According to r²SCAN, orthorhombic U3Co2Si7 [Cmmm, orthorhombic] has a ρ of 8.69 g/cc, a signed distance to the hull of all other phases (positive above) of -2 meV atom⁻¹, a cohesive energy of the solid of 5.38 eV atom⁻¹ and a D(E_F) of 0.52 per eV per atom.
According to derived from HSE06, and from the study of doping limits (r²SCAN+rVV10, against HSE06's band edges), monoclinic Hg2ZnTe3 [Cc, monoclinic] has a separation of the n-type and p-type Fermi-level pinning energies of 1.34 eV.
At the r²SCAN+rVV10 level, the orthorhombic AgTe5(001) surface [Cmcm, orthorhombic] shows an electron work function of 5.05 eV.
According to r²SCAN, Zr3OsO [Cmcm] has a net magnetic moment μ of 0.00 Bohr magnetons per atom.
At the GGA-PBEsol level, the hexagonal DyPt2In(21-30) surface [P63/mmc, hexagonal] shows a surface energy per unit area of 1.45 J/m².
At the the study of adsorption in HSE06+D4 (starting from r²SCAN's structures) level, the tetragonal W3B2(112) surface [I41/amd, tetragonal] shows an E_ads(H) from HSE06+D4 of -0.915 eV.
According to r²SCAN, the orthorhombic Mn3Co(001) surface [Cmcm, orthorhombic] has an electron work function of 4.59 eV.
At the r²SCAN level, triclinic Cu2ZnSiSeS3 [P1, triclinic] shows a calculated band gap E_g of 1.79 eV.
According to RPBE, the (111) surface of Sc2NiSi3 [Fmmm] has a ΔE_H (RPBE) of -0.38 eV.
According to r²SCAN+rVV10, SrZrO3 [Cmcm] has a formation energy per atom of -3.65 eV atom⁻¹. Experimentally, SrZrO3 (Pnma) has a formation enthalpy of -1767.3 kJ/mol (298 K).
According to r²SCAN, the (11-21) surface of NaGeN [P63mc] (remark: may be polar) has a surface energy per unit area of 0.87 J/m².
According to HSEsol, tetragonal Ag8Al7HfTe16 [I-4, tetragonal] has a calculated band gap E_g of 0.76 eV.
At the r²SCAN+rVV10 level, rhombohedral GdBN2 [R-3c, rhombohedral] shows a ρ of 7.16 g/cc, a signed distance to the hull of all other phases (positive above) of -14 meV atom⁻¹ and a cohesive energy of the solid of 6.68 eV atom⁻¹. In the lab, it shows a density of 7.06 g/cm³ (rhombohedral, X-ray density, X-ray diffraction).
According to r²SCAN, tetragonal K2MgCl4 [I4/mmm, tetragonal] has an energy gain upon hole self-trapping of 1.10 eV, a self-trapped hole level depth of 3.00 eV and a self-trapped hole (STH) migration energy of 0.21 eV.
At the r²SCAN level, a dilute Sn dopant in A15 Nb3Si shows an E_sol(Sn) of -1.15 eV, an E_sol(Sn) at the solubility limit of -0.25 eV and a V(cell with one Sn solute) − V(pristine cell) of 8.8 Å3.
At the r²SCAN+rVV10 level, AlAsO4 [I-4] shows an atomic volume of 15.7 A^3/atom. As measured, it has a volume of 13.29 Å³/atom (diffraction).
At the DD-r²SCANH with spin-orbit coupling level, monoclinic Ga24TiSi7C8N24 [Cm, monoclinic] shows a calculated band gap E_g of 4.38 eV.
At the r²SCAN level, monoclinic wolframite-type CuWO4 [P2/c] shows a bulk elastic modulus of 145 GPa. Experiment gives CuWO4 (triclinic cuproscheelite, P-1) a bulk modulus of 139 GPa (high-pressure powder x-ray diffraction).
According to r²SCAN+rVV10, YPd5Sn [P4/mmm] has a formation energy per atom of -0.71 eV atom⁻¹.
According to r²SCAN, the cubic Zr3GaC4(100) surface [Pm-3m, cubic] has a surface energy per unit area of 1.38 J/m².
According to r²SCAN+U+rVV10, triclinic CuFeO3 [P-1, triclinic] has a bulk elastic modulus of 99 GPa.
At the r²SCAN level, the rhombohedral Dy2Rh3Si(20-25) surface [R-3m, rhombohedral] shows an electron work function of 3.58 eV.
At the r²SCAN level, rhombohedral Nb4Re [R-3m, rhombohedral] shows a net magnetic moment μ of 0.00 Bohr magnetons per atom.
At the r²SCAN+rVV10 level, the orthorhombic CsYHgTe3(011) surface [Cmcm, orthorhombic] shows a surface energy per unit area of 0.39 J/m².
At the GGA-PBEsol level, CsCl-type LiPd [Pm-3m] shows a formation energy per atom of -0.36 eV atom⁻¹.
According to r²SCAN+U, tetragonal SrCrF4 [I4/mcm, tetragonal] has a ρ of 4.07 g/cc and a signed distance to the hull of all other phases (positive above) of -6 meV atom⁻¹. As measured, SrCrF4 (I-4c2) has a density of 4.11 g/cm³ (direct density measurement).
At the r²SCAN level, tetragonal BaAgIn3 [I4mm, tetragonal] shows a net magnetic moment μ of 0.00 Bohr magnetons per atom.
According to r²SCAN, Ti53PdC27N27 [P1] has a formation energy per atom of -1.44 eV atom⁻¹.
According to r²SCAN, Ti16C5N3 [Cm] has an atomic volume of 12.9 A^3/atom.
According to r²SCAN+rVV10, HfTi2O6 [Pbcn] has a net magnetic moment μ of 0.00 Bohr magnetons per atom.
According to HSE, cubic Sm3Cu3Sb4 [I-43d, cubic] has a formation energy per atom of -0.93 eV atom⁻¹.
At the r²SCAN level, cubic LiNiRuSi [F-43m, cubic] shows a formation energy per atom of -0.51 eV atom⁻¹.